Computed values

PBEsol run on Au2MgMn [Fm-3m] finished: cell volume per atom = 16.3 Å³/atom
r2SCAN run on PbSnO3 [R-3], at 10 GPa finished: cell volume per atom = 14.5 Å³/atom; vs measured: PbSnO3 (Fd-3m) at ambient pressure: volume = 15.39 Å³/atom (diffraction)
PBEsol run on RhSn [Pnma], -1.2% equibiaxial strain in (100) finished: cell volume per atom = 18.1 Å³/atom; vs measured: unstrained RhSn (P213): volume = 16.90 Å³/atom (diffraction)
r2SCAN run on Au5Si [C2/m] finished: cell volume per atom = 17.8 Å³/atom
LDA run on Ta4Mo2C3 [P3m1] finished: cell volume per atom = 12.9 Å³/atom
PET-MAD-S 1.6 (machine-learned potential) run on In3Sb2Te [P63/mmc] finished: cell volume per atom = 28.8 Å³/atom
PET-OMat-S (machine-learned potential) run on Co3MnNi3V [Amm2] finished: cell volume per atom = 11.1 Å³/atom
HSE06 run on tetragonal LaO4V [I41/amd], +1.5% equibiaxial strain in (001) finished: cell volume per atom = 15.5 Å³/atom; vs measured: unstrained LaO4V (P21/c): volume = 13.90 Å³/atom (293 K, diffraction)